{"formula": "CdZn2BiSb", "sg": "P-3m1", "case": "2 + 2 superlattice", "xc": "SevenNet-0 (machine-learned potential)", "atomic volume [Å3/atom]": 25.9}
{"formula": "delta1-molybdenum mononitride", "xc": "DFT (PBEsol)", "atomic volume [Å3/atom]": 9.9, "measured": "MoN (P63mc): volume = 10.01 Å³/atom (diffraction)"}